Calculated properties

Q: What does PBEsol0 give for PbTiO3 (space group R3m) (cell parameters taken from PbHfO3)?
A: The theoretical band gap is 4.63 eV.

Task: estimate the PET-OMAD-S (machine-learned potential) result for SrLaAg2Ga2 (space group P-3m1).
Answer: volume 24.2 Å³ per atom

Task: estimate the HSEsol result for AgIr2Cu (space group P4/mmm) (cell parameters taken from RuIr2Cu).
Answer: density of states within about 0.2 eV of the Fermi level 1.046 states/eV per atom and mean Fermi velocity 4.297 10⁵ m/s

Task: estimate the r²SCAN+D3(BJ) result for 1T-HfSe2 (space group P-3m1) (remark: doubtful).
Answer: lattice thermal conductivity along the c axis at 300 K 1.827 W/(m K)

Task: estimate the r2SCAN meta-GGA result for Be4Se3O (space group P-43m) (uniaxial strain ∥ [110]: +2%, transverse dimensions constant) (remark: without LO-TO splitting).
Answer: top optical phonon 650 cm⁻¹

Task: estimate the WC result for CoCu5 (space group Cmmm) (on the lattice of PdCu5).
Answer: theoretical band gap 0.00 eV

Task: estimate the HSE06+D3(BJ) result for SnMoS3Te (space group P3m1).
Answer: bulk modulus 44 GPa

Task: estimate the r2SCAN meta-GGA result for SnPbSi2O8 (space group Cmmm).
Answer: energy of formation -2.00 eV per atom

Task: estimate the evGW0@r²SCAN result for YIn3GaN5 (space group R3m).
Answer: theoretical band gap 0.79 eV

Task: estimate the r2SCAN meta-GGA result for SnO2 (space group Ibam).
Answer: highest zone-centre vibration of the computed cell 886.0 cm⁻¹

Q: What does evGW@r²SCAN give for BaBi2S3O3 (space group Cm)?
A: The theoretical band gap is 1.76 eV.

Task: estimate the GGA-PBEsol result for HfAuGa (space group F-43m) (remark: doubtful).
Answer: mean electronic relative permittivity 20.49, mean lattice thermal conductivity at 300 K 16.44 W/(m K), mean lattice thermal conductivity at 300 K with a single isotope of each element 16.57 W/(m K) and long-wavelength refractive index (mean over directions) 4.527

Q: What does r2SCAN meta-GGA give for Ir2Si (space group Fm-3m)?
A: The elastic constant C44 is 41.36 GPa, the Poisson's ratio (Hill average) is 0.379, the longitudinal speed of sound in a polycrystal is 4.921 km/s, the transverse speed of sound in a polycrystal is 2.173 km/s and the elastic Debye temperature is 297.5 K.

Q: What does r2SCAN meta-GGA give for fcc Ag (uniaxial strain ∥ [110]: +2%, transverse dimensions constant)?
A: The resistivity at 300 K is 2.0 μΩ cm.
Experiment gives unstrained Ag (fcc, Fm-3m) a resistivity of 1.6 μΩ cm (293 K).

Task: estimate the PET-MAD-S 1.6 (machine-learned potential) result for BaSiF6 (space group Fm-3m) (remark: without LO-TO splitting).
Answer: top optical phonon 704 cm⁻¹

Q: What does GFN1-xTB (tight binding) give for GaP (space group P6_3/mmc)?
A: The energy relative to the zinc blende structure is 405.3 meV/atom.

Q: What does SevenNet-0 (machine-learned potential) give for CsAuMgTe2 (space group Cmme) (biaxial ε_∥ = -3%, (010) plane)?
A: The volume is 37.4 Å³ per atom.

Task: estimate the PET-OMAD-S (machine-learned potential) result for WTiSiGe3 (space group Cm).
Answer: shear modulus (Hill average) 104.9 GPa, Young's modulus (Hill average) 254.7 GPa, Poisson's ratio (Hill average) 0.214, longitudinal speed of sound in a polycrystal 5.684 km/s, transverse speed of sound in a polycrystal 3.429 km/s and elastic Debye temperature 459.6 K

Task: estimate the GGA-PBEsol result for Na2AgBr3 (space group Immm).
Answer: shear modulus (Hill average) 11.42 GPa, Young's modulus (Hill average) 30.22 GPa, Poisson's ratio (Hill average) 0.323, longitudinal speed of sound in a polycrystal 3.156 km/s and transverse speed of sound in a polycrystal 1.613 km/s

Q: What does rev-vdW-DF2 give for SnS (space group Cmc2_1) (pressurized to 4 GPa)?
A: The theoretical band gap is 0.16 eV.
As measured, SnS (orthorhombic (GeS-type, Pnma)) at ambient pressure has a band gap of 1.16 eV (single crystal, 20 K, x-polarised optical absorption).

Q: What does r2SCAN meta-GGA give for In4GaP3Sb2 (space group R3m) (biaxial ε_∥ = +1.6%, (11-20) plane)?
A: The lowest optical phonon at the zone centre (negative if imaginary) is 29.68 cm⁻¹.

Q: What does GGA-PBEsol give for ordered Hf0.75Ti0.25C (space group I4/mmm)?
A: The density of states within about 0.2 eV of the Fermi level is 0.142 states/eV per atom, the shear modulus (Hill average) is 186.3 GPa, the Young's modulus (Hill average) is 447.5 GPa, the elastic constant C11 is 534.0 GPa, the elastic constant C12 is 106.4 GPa and the elastic constant C13 is 107.5 GPa.

Task: estimate the r2SCAN meta-GGA result for BaCuZnAl (space group R3m).
Answer: energy of formation -0.25 eV per atom

Task: estimate the HSE06+D3(BJ) result for ZrSSe (space group P6_3mc).
Answer: volume 22.9 Å³ per atom

Q: What does HSE06 hybrid DFT give for SnGe5S2Te4 (space group Cm) (+1% [100] uniaxial strain)?
A: The theoretical smallest direct gap is 0.749 eV, the energy relative to the unstrained cell is 0.364 meV/atom and the uniaxial stress, positive in tension is 0.420 GPa.

Task: estimate the rigid-ion Morse (force field) result for Zn2SiO4-V (space group Imma).
Answer: volume 9.6 Å³ per atom
Measurements on it find a volume of 9.90 Å³/atom (diffraction).

Q: What does r2SCAN meta-GGA give for In2S2Se (space group Imm2)?
A: The mean electron mass is 0.19 electron masses.

Task: estimate the r2SCAN meta-GGA result for zinc-blende HgTe.
Answer: lattice constant a 6.574 Å, density 7.674 g/cm³, mean distance to the nearest neighbour 2.846 Å and mean distance from Hg to its 4 nearest neighbours 2.846 Å
In experiments on it, a = 6.461 Å (zinc-blende) and the density is 8.17 g/cm³.

Task: estimate the r2SCAN meta-GGA result for Rb3RhH6 (space group Fm-3m) (-0.8% uniaxial strain along [110]) (remark: without LO-TO splitting).
Answer: top optical phonon 1937 cm⁻¹

Q: What does GGA-PBEsol give for SnZn4Te5 (space group P3m1)?
A: The energy of formation is -0.29 eV per atom.

Task: estimate the r2SCAN meta-GGA result for RuCo2NiSi8 (space group P4/mmm) (+3% (001) biaxial strain, out-of-plane dimension fixed).
Answer: density of states within about 0.4 eV of the Fermi level 0.369 states/eV per atom, energy relative to the unstrained cell 27.79 meV/atom and mean in-plane stress, positive in tension 10.36 GPa

Q: What does MACE-MPA-0+D3(BJ) (machine-learned potential) give for Sr3Bi2Se6 (space group R-3m) (-0.5% [1-100] uniaxial strain)?
A: The energy relative to the unstrained cell is 0.127 meV/atom and the uniaxial stress, positive in tension is -0.280 GPa.